Measurements on TaN (P63/mmc) find a = 3.048, c = 4.918 Å (diffraction). r²SCAN predicts that TaN in P63/mmc has a cell parameter a of 2.952 Å, a lattice parameter c of 5.643 Å and a mean Ta-site bond distance (CN = 6) of 2.213 Å.
GGA-PBEsol gives perovskite-type Mn₄C in Pm3̄m (ε_[001] = +3.6%, uniaxial) (remark: doubtful) an applied uniaxial stress (σ > 0 for tension) of 15.92 GPa.
HSE06 predicts that cubic TaCo in Pm3̄m (remark: not the ground state) has a density of electronic states g(E) within roughly 0.2 eV on either side of the Fermi level of 0.179 states/eV per atom, a spin polarisation near the Fermi level of 24.48 % and a maximum spin magnetic moment on a single atom of 1.851 μB.
optB88-vdW predicts that tetragonal FeCo₂Ir₂ZnGa₂ in P4mm has a net spin moment of 0.6 Bohr magnetons per atom.
PET-OMAD-S (machine-learned potential) predicts that cubic W₃Pt in Pm3̄n (biaxially strained by +2% in the (001) plane) has an E(ε) − E(0) of 22.63 meV/atom and a mean in-plane normal stress in the tension-positive convention of 11.25 GPa.
rev-vdW-DF2 predicts that monoclinic PbClI in C2/m has a mean atomic volume of 37 A^3/atom.
rVV10 gives rhombohedral ferric bromide in R3̄ (at p = 0.5 GPa) a calculated bandgap energy of 0.4 eV.
rev-vdW-DF2 gives 2H-VS2 in P63/mmc a density of electronic states g(E) within roughly 0.2 eV on either side of the Fermi level of 0.561 states/eV per atom, a spin polarisation near the Fermi level of -34.88 %, an isotropic shear modulus μ (Hill approximation) of 28.97 GPa, a Hill Young's modulus E_H of 72.98 GPa, a maximum spin magnetic moment on a single atom of 0.701 μB and a total energy relative to the octahedrally coordinated 1T polytype of -2.87 meV/atom.
GGA-PBEsol gives tetragonal Ta₈Zn in I4/mmm a calculated bandgap energy of 0.0 eV.
r²SCAN gives rhombohedral La₂VNiO₆ in R3̄ (biaxially strained by +0.5% in the (0001) plane) (remark: not the ground state) a mean atomic volume of 12 A^3/atom.
PET-OMAD-S (machine-learned potential) predicts that tetragonal Sc₂Pd₂Pb in P4/mbm (biaxially strained by -3% in the (110) plane) has a mean atomic volume of 19 A^3/atom.
GGA-PBEsol predicts that tetragonal Y₂CrAlO₆ in P4/mmm (remark: not the ground state) has an isotropic shear modulus μ (Hill approximation) of 119.5 GPa, a Hill Young's modulus E_H of 301.9 GPa, an elastic stiffness c11 of 368.6 GPa, an elastic stiffness c12 of 168.5 GPa, an elastic stiffness c13 of 100.6 GPa and an elastic stiffness c33 of 437.5 GPa.
HSE06 predicts that tetragonal Bi₂FeAlO₆ in P4/mmm has a net spin moment of 0.5 Bohr magnetons per atom.
HSE06 predicts that Mn4NO in I41md (remark: not the ground state; doubtful: it includes the strain energy of another functional's geometry) has a formation energy of 0.0 eV atom⁻¹.
r²SCAN gives TaFeGa5 in P4/mmm a formation energy of -0.1 eV atom⁻¹.
non-SCC DFTB+LJ (tight binding) predicts that monoclinic C₁₀H₈N₂ in P2₁/c (at p = 4.5 GPa) has a calculated E_g^dir of 3.945 eV.
HSE03 gives hexagonal GOS (biaxially strained by +2.25% in the (112̄0) plane) a net spin moment of 2.8 Bohr magnetons per atom.
r²SCAN gives trigonal Hf₆ScGaN in P3m1 an elastic stiffness c33 of 212.5 GPa, an elastic stiffness c44 of 64.04 GPa, a Poisson's ratio ν_H in the Hill approximation of 0.286, a polycrystalline P-wave velocity of 4.124 km/s, a v_t (polycrystal) of 2.258 km/s and a Debye temperature from elastic constants of 278.9 K.
SevenNet-0 (machine-learned potential) gives rhombohedral TiRuCN in R3m a mean atomic volume of 10 A^3/atom.
HSE06 gives monoclinic Sr₂SnS₃ in C2/c (remark: doubtful) a harmonic mean of the directional hole effective masses of 0.529 m_e.
GGA-PBEsol gives orthorhombic LaSm₅IrSe₂ in Amm2 a mean atomic volume of 26 A^3/atom.
GGA-PBEsol gives trigonal CdZn₂SeTe₂ in P3m1 (ε_[112̄0] = +1.5%, uniaxial) a mean atomic volume of 28 A^3/atom.
r2SCAN0 gives orthorhombic Rb₃ReO₄ in Imm2 a calculated E_g^dir of 4.209 eV and a median energy of optical transitions of 10.16 eV.
SevenNet-0 (machine-learned potential) predicts that monoclinic K₃Rb₃H₄F₂ in C2 has a lowest q = 0 optical phonon frequency ν_opt (minus sign if imaginary) of 41.83 1/cm.
GGA-PBEsol predicts that cubic MgIn₃ in Pm3̄m (remark: without LO-TO splitting) has a top zone-centre optical mode of 165 1/cm.
r2SCAN+rVV10 gives orthorhombic TaNb₂VN₄ in Pmm2 (biaxially strained by +2% in the (001) plane) a mean atomic volume of 11 A^3/atom.
GGA-PBEsol predicts that monoclinic AgSeO₃ in P2₁/m (remark: doubtful) has a formation energy of -0.5 eV atom⁻¹.
r²SCAN predicts that orthorhombic In₅Ga₃As₈ in Pmm2 has a mean atomic volume of 26 A^3/atom.
GGA-PBEsol gives Hf5ZrO3 in R3 a bulk modulus K of 187 GPa.
r²SCAN gives tetragonal Mg₄ZnGa in P4/mmm (ε_[100] = +1.5%, uniaxial) a mean atomic volume of 20 A^3/atom.
LAK gives orthorhombic Pt₅Au in Cmmm an optical reflectance for 589 nm light of 73.55 %, a 589 nm refractive index of 1.925, an Im(ñ) at 589 nm of 4.534, a 193 nm refractive index of 1.733 and an Im(ñ) at 193 nm of 1.469.
GGA-PBEsol gives rhombohedral PbInAsSe in R3m (remark: doubtful: the cell is unstable against strain in DFT) an elastic stiffness c11 of 45.50 GPa, an elastic stiffness c12 of 36.90 GPa, an elastic stiffness c13 of 30.52 GPa, an elastic stiffness c33 of 60.82 GPa and an elastic stiffness c44 of -26.30 GPa.